Computed values

Experimentally, Cu2O(SO4) (C2/m) has a volume of 11.94 Å³/atom (diffraction). When monoclinic Cu2O(SO4) [C2/c] is calculated with r2SCAN+U, the volume is 10.8 Å³ per atom.
We ran r²SCAN on rhombohedral NiPt [R-3m] and found that its volume is 13.4 Å³ per atom.
When orthorhombic HfMnSn2 [Cmmm] is calculated with r²SCAN, the volume is 20.3 Å³ per atom.
We ran r2SCAN+U+rVV10 on monoclinic CoSnO4 [P2/c] and found that its volume is 10.1 Å³ per atom.
When Th2Tc3Fe [C2/m] is calculated with r²SCAN, the volume is 19.0 Å³ per atom.
When Eu2Y2Se5 [Pbam] is calculated with r²SCAN, the volume is 28.1 Å³ per atom.
When cubic Ti8Ta18Mn [Im-3m] is calculated with r²SCAN, the volume is 17.7 Å³ per atom.
When antiperovskite La3AlC is calculated with SCAN, the volume is 28.2 Å³ per atom.
When orthorhombic SrFeMoO4 [Pmc21] is calculated with r2SCAN+U, the volume is 12.1 Å³ per atom.
When TiVFe2Ru4 [P4/mmm] is calculated with r²SCAN, the volume is 13.5 Å³ per atom.
We ran r²SCAN on trigonal HfMnZn2 [P-3m1] and found that its volume is 15.9 Å³ per atom.
As measured, CoF2 (P42/mnm) has a volume of 11.68 Å³/atom (293 K, diffraction). When orthorhombic CoF2 [Pbcn] is calculated with r2SCAN+rVV10, the volume is 11.3 Å³ per atom.
When monoclinic Li5NbO4 [C2/c] is calculated with r²SCAN, the volume is 8.6 Å³ per atom.
We ran r2SCAN+rVV10 on Cu3Sb2 [P-3] and found that its volume is 18.6 Å³ per atom.
Experiment gives Li2BeF4 (R-3) a volume of 10.82 Å³/atom (diffraction). When Li2BeF4 [Fd-3m] is calculated with r2SCAN+rVV10, the volume is 8.1 Å³ per atom.
We ran r²SCAN on rhombohedral BeMnS2 [R3m] and found that its volume is 17.5 Å³ per atom.
When monoclinic Ti2Zn3Si [C2/m] is calculated with r²SCAN, the volume is 15.1 Å³ per atom.
When triclinic Na2SnOsO6 [P-1] is calculated with r²SCAN, the volume is 12.7 Å³ per atom.
In the lab, FeF3 (R-3c) shows a volume of 12.98 Å³/atom (diffraction). When orthorhombic FeF3 [Cmcm] is calculated with r2SCAN+U, the volume is 11.4 Å³ per atom.
We ran r²SCAN on monoclinic SrYPd2Bi3 [Pm] and found that its volume is 27.2 Å³ per atom.
When triclinic Cu6ZnSn [P-1] is calculated with r²SCAN, the volume is 14.4 Å³ per atom.
When Mg3Sb2As4 [I4122] is calculated with r2SCAN+rVV10, the volume is 26.2 Å³ per atom.
When monoclinic Ba5GeN2 [Pm] (ISPIN = 1) is calculated with r²SCAN, the volume is 35.1 Å³ per atom.
We ran r²SCAN on tetragonal MgGaAlO4 [P4122] and found that its volume is 9.6 Å³ per atom.